Computed values

compound & theory & atomic volume [Å³/atom] & experiment \\
\hline
monoclinic LaTaO$_4$ & MACE-MPA-0 (machine-learned potential) & 14 & volume 13.58 Å³/atom (diffraction) \\